DFT results

formula, space group, system, theory, remark, result, lab value
Ti5HfN6, "P-1, triclinic", +1.2% equibiaxial strain in (100), GFN1-xTB (tight binding), -, strain energy per atom 4.106 meV per atom; half-trace of the in-plane stress tensor (compression negative) 4.561 GPa, -
LuLiCs2Cl6, "R-3m, rhombohedral", -, WC, -, calculated electronic band gap 5.13 eV, -
TiZrS4, "P-3m1, trigonal", +3.6% shear deformation between [0001] and [1-100], PBE+D3(BJ), without LO-TO splitting, top zone-centre optical mode 368 1/cm, -
Sn2CaSrO6, "Fm-3m, cubic", at 7.5 GPa, PET-OMAD-S (machine-learned potential), -, V/N 12.6 Å³ per atom, -
Al2FeLa3O9, "P4/mmm, tetragonal", +1.5% uniaxial deformation along [001], PBE, "doubtful: the k-mesh, or the interpolation on it, may be too coarse", magnetization M 0.16 μ_B/atom, -
Pt3AlAgO8, "R3m, rhombohedral", -, PBE0@PBE, -, calculated electronic band gap 3.46 eV, -
InBN2, "P3m1, trigonal", -, PET-OMat-S (machine-learned potential), -, softest optical mode frequency at q = 0 (negative if unstable) 169.1 1/cm, -
rhombohedral germanium telluride, -, -, CHGNet 0.3.0 (machine-learned potential), without LO-TO splitting, top zone-centre optical mode 47 1/cm, "highest zone-centre phonon = 127 cm⁻¹ (rhombohedral ferroelectric, Raman scattering)"
GeSi3O8, P-4, +3% uniaxial strain along [100], rigid-ion Morse (force field), doubtful, strain energy per atom 6.265 meV per atom; uniaxial stress (tension positive) 3.732 GPa, -
SnReS4, P-6m2, -, rVV10, -, V/N 20.8 Å³ per atom, -
tin (Sn), "P6_3/mmc, hexagonal", -, LDA+SOC, -, density of states within about 0.2 eV of the Fermi energy 0.078 states/eV per atom, -
OsCaSe3, "I4/mcm, tetragonal", -, PBE, -, density 6.790 g/cc; avg. NN distance r_NN 2.651 angstrom; a 6.336 angstrom; c 11.39 angstrom; avg. NN distance at the Se site (2 neighbors) 2.566 angstrom, -